Computed values

Within DFT (PBEsol), the V_{O}⁰ defect (next to 2 Hf and 1 Sn) in orthorhombic GeHf₂O₈Sn (space group Immm, No. 71) (36-atom supercell, elemental reference states) is found to have a formation enthalpy of 4.5 eV.

Within DFT (PBEsol), the (0001) surface of Fe3Co2 (space group R-3m) (12.3 Å film) is found to have a magnetic moment per atom of 2.3 μ_B/atom.

The V_{Sc}⁰ defect (site 2 of 2) in monoclinic In₂N₅Sc₂Y (space group Cm, No. 8) (30-atom supercell, elemental reference states) was studied in DFT (PBEsol), where its formation enthalpy equals 9.3 eV.

Within MS2, the (100) surface of CaPd2Ge2 (space group I4/mmm) (8.5 Å film) (remark: doubtful: it includes the strain energy of another functional's geometry) is found to have a surface energy of 1.2 J/m².

trigonal CdS₂Zn (space group P3m1, No. 156) was studied in PET-MAD-S 1.6 (machine-learned potential), where its volume equals 22 Å3/atom.

The (100) surface of CoCu (space group C2/m) (14.4 Å film) was studied in DFT (PBE), where its average DOS within approximately ±0.2 eV of the Fermi level equals 0.987 states/eV per atom, its spin polarisation in the vicinity of the Fermi level equals -65.42 % and its largest on-site spin moment equals 1.724 μ_B.

rhombohedral Cu₃InO₂ (space group R3̄m, No. 166) was studied in DFT (PBEsol), where its unit cell dimension a equals 5.733 Å and its lattice parameter c equals 9.730 Å.

A two-dimensional (2D) nanosheet of monoclinic SSeSn (space group P2₁/m, No. 11) (thickness 1 layer) was studied in HSE06@PBE, where its computed energy gap equals 1.7 eV. Experiment gives SSeSn (alloy, P-3m1) a band gap of 1.59 eV (nanostructure, diffuse reflectance).